{"compound": "GaIn3Te2Se2", "space_group": "Pm, No. 6", "system": "2D sheet, thickness of 2 layers", "method": "PET-OMat-S+D3(BJ) (machine-learned potential)", "cleavage energy Ecl [J/m^2]": 0.31}
{"compound": "Cd4MgSe2Te3(010) surface", "space_group": "Cm, No. 8", "system": "6.7 Å slab", "method": "r2SCAN+rVV10", "E_vac − E_VBM [eV]": 5.75}
{"compound": "BiCd2Sr4Sb3", "space_group": "Cm, No. 8", "method": "r²SCAN", "average electron effective mass [mₑ]": 0.12}
{"compound": "SiGe", "space_group": "R3, No. 146", "system": "neutral germanium on the silicon site (next to 2 Ge and 2 Si), 32-atom supercell", "method": "GFN1-xTB (tight binding)", "computed ε(lowest unoccupied) − ε(highest occupied) [eV]": 0.000}
{"compound": "Al9CaSr2", "space_group": "R-3m, No. 166", "system": "barium-on-strontium substitution, on 1 of 8 sublattice sites", "method": "r²SCAN", "unit-cell parameter a [angstrom]": 5.760, "c-axis length [angstrom]": 27.13, "avg. dopant–NN distance (16 neighbors) [angstrom]": 3.470, "relative variation of the volume per atom [%]": 0.668}
{"compound": "MoNb2Ti(110) surface", "space_group": "Fm-3m, No. 225", "system": "4.5 Å slab", "method": "PBEsol+DMFT", "max. long-lived d moment (PM state) [μB]": 0.212, "max. d-shell μ_inst [μB]": 1.783, "quasiparticle mass enhancement factor m*/mb": 1.163}
{"compound": "Zr4CN3", "space_group": "P-1, No. 2", "system": "boron-on-carbon substitution, on 1 of 4 sublattice sites", "method": "r²SCAN", "substitutional energy [eV]": 0.97}
{"compound": "D03-ordered CoFe3", "method": "LDA", "density of states within about 0.4 eV of the Fermi energy [states/eV per atom]": 0.939, "spin polarization ratio near the Fermi energy [%]": -3.22, "largest atomic spin magnetic moment [μB]": 2.459, "magnetocrystalline anisotropy energy (MAE, easy axis positive) [meV atom⁻¹]": 0.000, "magneto-crystalline anisotropy energy (MAE) per volume (positive values favour an easy axis) [MJ/m³]": 0.000, "orbital contribution to the magnetic moment of the most magnetic element [μB]": 0.052}
{"compound": "Rh3Ir4Fe(010) surface", "space_group": "C2/m, No. 12", "system": "5.4 Å slab", "method": "PET-OMat-S (machine-learned potential)", "E_surf [J/m^2]": 2.67}
{"compound": "Al6AgSr", "space_group": "P4/mmm, No. 123", "system": "copper-on-silver substitution, on 1 of 4 sublattice sites", "method": "r²SCAN", "unit-cell parameter a [angstrom]": 4.400, "c-axis length [angstrom]": 8.433, "avg. dopant–NN distance (8 neighbors) [angstrom]": 2.532, "relative variation of the volume per atom [%]": -1.387}
{"compound": "In5Ga3Se5S3", "space_group": "P3m1", "system": "neutral S-on-Ga antisite (site 3 of 3), 48-atom cell, from the pure elements", "method": "r²SCAN", "remark": "doubtful: it includes the strain energy of another functional's geometry", "formation enthalpy [eV]": 2.59}
{"compound": "Ti5Te4", "space_group": "I4/m", "method": "GGA-PBEsol", "atomic volume [Å3/atom]": 20.7, "experiment": "volume = 21.65 Å³/atom (diffraction)"}